* Hf4Os5Sn (R-3m), no spin: DFT (r2SCAN) average volume per atom 17.0 Å³/atom
* NaPdF3 (Pnma): hybrid DFT (HSE06) average volume per atom 13.4 Å³/atom
* thiospinel CuNi2S4: DFT (r2SCAN) average volume per atom 15.5 Å³/atom
* BeSiO3 (Ibam): hybrid DFT (HSE06) average volume per atom 10.6 Å³/atom
* Li2MgCoN2 (I-42d): DFT (r2SCAN) average volume per atom 9.6 Å³/atom
* BaBi3 (P63/mmc): DFT (r2SCAN) average volume per atom 37.9 Å³/atom
* SrIrGa (Imma): DFT (r2SCAN) average volume per atom 19.8 Å³/atom
* LaNiSb2 (P4/nmm): r²SCAN+rVV10 average volume per atom 24.3 Å³/atom
* Pd9Cu7 (Pm-3m): DFT (r2SCAN) average volume per atom 13.5 Å³/atom
* W8Re3C6 (P-3m1): DFT (r2SCAN) average volume per atom 11.9 Å³/atom
* defect stannite ZnGa2Se4 (I-42m): HSEsol average volume per atom 23.3 Å³/atom
* calcium manganite (R-3): r²SCAN+rVV10 average volume per atom 11.4 Å³/atom
* bismuth orthoborate (P2/c): HSE06+D3 average volume per atom 12.7 Å³/atom [expt.: BiBO3 (P21/c): volume 13.07 Å³/atom (diffraction)]
* KTi2VO6 (Cmcm): r²SCAN+rVV10 average volume per atom 13.1 Å³/atom
* UCo2BeSi (P4/nmm): DFT (r2SCAN) average volume per atom 13.6 Å³/atom
* rubidium niobate (P4mm): DFT (r2SCAN) average volume per atom 16.2 Å³/atom [expt.: RbNbO3 (P-1): volume 17.27 Å³/atom (diffraction)]
* Ti5W2Os5Si6 (P1): DFT (PBE) average volume per atom 14.5 Å³/atom
* Hf2TaCo2Si3 (Cmcm): DFT (PBE) average volume per atom 14.7 Å³/atom
* LiMn3Cr2O8 (Cm): r²SCAN+U average volume per atom 10.5 Å³/atom
* zirconium monohydride (Fm-3m), no spin: DFT (r2SCAN) average volume per atom 13.1 Å³/atom [expt.: ZrH (P42/mmc): volume 13.01 Å³/atom (diffraction)]
* Ag3AuO2 (R-3m): r²SCAN+rVV10 average volume per atom 29.5 Å³/atom
* zinc sulfate (P3121): DFT (PBE) average volume per atom 14.1 Å³/atom [expt.: ZnSO4 (Pnma): volume 11.55 Å³/atom (diffraction)]
* Nb4NiSi (P4/nbm), no spin: DFT (r2SCAN) average volume per atom 15.9 Å³/atom
* Rb3CuC4 (R-3m): DFT (r2SCAN) average volume per atom 26.8 Å³/atom
* MgPd2Cd (P4/mmm): DFT (r2SCAN) average volume per atom 16.3 Å³/atom
* Ni3Zn2Al (P4/mmm): DFT (PBE) average volume per atom 12.1 Å³/atom
* MnFeAl4 (F222): DFT (r2SCAN) average volume per atom 13.7 Å³/atom
* Ca3MgO4 (C2/m), no spin: r²SCAN+U average volume per atom 12.8 Å³/atom
* Ba2RuCl6 (Fm-3m): r²SCAN+rVV10 average volume per atom 24.1 Å³/atom
* Hf2OSeS2 (Pmm2): r²SCAN+rVV10 average volume per atom 20.7 Å³/atom
* Fe2(PO4)F3 (Ima2): DFT (PBE) average volume per atom 16.5 Å³/atom
* Be11C4N2 (C2/m): r²SCAN+rVV10 average volume per atom 7.3 Å³/atom